We ran DFT-PBEsol on Sn2HfRuO6 (space group Fm-3m) (remark: doubtful: the run may have ended in a false, metastable or unconverged electronic or spin state) and found that its enthalpy of formation is -1.75 eV per atom.
When rock-salt TiN (space group Fm-3m) is calculated with rSCAN, the enthalpy of formation is -2.00 eV per atom. Experiment gives it a formation enthalpy of -337.86 kJ/mol (298 K).
When ordered Sn$_{0.125}$Ge$_{0.625}$Si$_{0.25}$ (space group Cm, monoclinic) is calculated with PET-OMat-S (machine-learned potential), the enthalpy of formation is 0.04 eV per atom.
We ran DFT-PBEsol on In$_7$P (space group P$\bar{6}$m2, hexagonal) and found that its enthalpy of formation is 0.11 eV per atom.
We ran r²SCAN+rVV10 on HGaO2 (space group P213) (remark: doubtful: it includes the strain energy of another functional's geometry) and found that its enthalpy of formation is -1.70 eV per atom. In the lab, HGaO2 (Pnma) shows a formation enthalpy of -705.1 kJ/mol (powder, from solubility measurements and heat-capacity entropy).
When A-site-ordered perovskite DyMn$_4$Cu$_3$O$_{12}$ is calculated with PBE+U, the enthalpy of formation is -1.85 eV per atom.
We ran PBE+U on Cu$_2$CrGeO$_5$ (space group P4/nmm, tetragonal) and found that its enthalpy of formation is -1.51 eV per atom.
When NiO$_2$ (space group Fd$\bar{3}$m, cubic) is calculated with vdW-DF2, the enthalpy of formation is -0.94 eV per atom.
When A15 Nb3Sn (space group Pm-3n) is calculated with DFT-PBE (remark: doubtful: it includes the strain energy of another functional's geometry), the enthalpy of formation is -0.14 eV per atom. As measured, NbSn0.3333 (alloy, Pm-3n) has a formation enthalpy of -21.59 kJ/mol, or -0.1678 eV/atom (298 K, Knudsen effusion mass spectrometry at high temperature).
We ran DFT (r2SCAN) on RbO (space group Fm$\bar{3}$m, cubic) (remark: doubtful) and found that its enthalpy of formation is -0.44 eV per atom. Measurements on Rb2O2 (Immm) find a formation enthalpy of -472 kJ/mol (298 K).
We ran PBE+U on Mn2Li7RbO6 (space group C2/m) and found that its enthalpy of formation is -1.92 eV per atom.
We ran DFT (r2SCAN) on Y6ScInN8 (space group C2/m) (remark: doubtful: it includes the strain energy of another functional's geometry) and found that its enthalpy of formation is -1.76 eV per atom.